molybdenum sulfide selenide (#164) by HSE06 => calculated smallest direct gap 1.99 eV, calculated band gap in the presence of spin-orbit coupling 1.30 eV; vs experiment: MoSeS (Janus 1H monolayer, P3m1): optical gap 1.75 eV (monolayer, 77 K, photoluminescence)
strontium hexafluorozirconate (#67) by HSE06 => calculated smallest direct gap 8.72 eV, calculated band gap in the presence of spin-orbit coupling 8.72 eV
KAg$_{23}$S$_8$F$_8$ (#1) by r2SCAN => calculated smallest direct gap 0.75 eV
Si$_2$BP (#122) by HSE06 => calculated smallest direct gap 0.94 eV
SiAs$_2$Se$_4$ (#166) by HSE06 => calculated smallest direct gap 0.56 eV, calculated band gap in the presence of spin-orbit coupling 0.45 eV
Cu2MgSiSe4 (Pmn21) by HSE06 => calculated smallest direct gap 2.15 eV, calculated band gap in the presence of spin-orbit coupling 2.11 eV
Y6Bi17NbO36 (P1) by HSE06 => calculated smallest direct gap 1.68 eV
Ba$_2$ZnO$_3$ (#15) by HSE06 => calculated smallest direct gap 4.48 eV, calculated band gap in the presence of spin-orbit coupling 4.46 eV
YCrO3 (Pnma) by HSE06 => calculated smallest direct gap 4.52 eV
RuSi$_4$P$_4$ (#1) by HSE06 => calculated smallest direct gap 2.42 eV, calculated band gap in the presence of spin-orbit coupling 2.21 eV; vs experiment: band gap 1.9 eV (powder, diffuse reflectance)
NaGaTiO$_4$ (#59) by r2SCAN+U => calculated smallest direct gap 3.40 eV
HgCdO2 (C2/m) by HSE06 => calculated smallest direct gap 1.95 eV
Ba$_2$GeSi$_3$O$_{10}$ (#4) by HSE06 => calculated smallest direct gap 6.25 eV
Li3InNb8O22 (P1) by r2SCANh => calculated smallest direct gap 1.93 eV, calculated band gap in the presence of spin-orbit coupling 1.86 eV, crystal density 4.93 g cm⁻³, formation energy with respect to competing phases 54 meV/atom
NiAs-type magnesium telluride by HSE06 => calculated smallest direct gap 2.82 eV; vs experiment: MgTe (F-43m): band gap 3.5 eV (quoted in the Experimental column of Table 1)
NiAs-type barium oxide by HSE06 => calculated smallest direct gap 3.84 eV, calculated band gap in the presence of spin-orbit coupling 3.80 eV; vs experiment: BaO (NaCl type, Fm-3m): smallest direct gap 3.98 eV (single crystal, 2 K, direct gap at X point); BaO (rocksalt, Fm-3m): band gap 4.0 eV